Benchmark for HoSF (P4/nmm)

Lattice constant c. Calculations give 6.74 Å with DFT-PBEsol. In the lab it is 6.819 Å (single crystal, 293 K, single-crystal X-ray diffraction) and 6.79 Å (α (PbFCl type), X-ray powder diffraction).

Density. Calculations give 7.623 g/cm³ with DFT-PBEsol, 7.52 g/cm³ with DFT-r2SCAN and 7.4 g/cm³ with DFT-PBE. Measurements give 7.46 g/cm³ (tetragonal PbFCl type, X-ray density).

Lattice constant a. Calculations give 3.737 Å with DFT-PBEsol. In the lab it is 3.76 Å (α (PbFCl type), X-ray powder diffraction) and 3.765 Å (diffraction).

Volume. Calculations give 16.18 Å³/atom with SevenNet-0 (machine-learned potential), 16.15 Å³/atom with DFT-PBE, 15.68 Å³/atom with DFT-PBEsol and 15.89 Å³/atom with DFT-r2SCAN. Measurements give 16.11 Å³/atom (diffraction).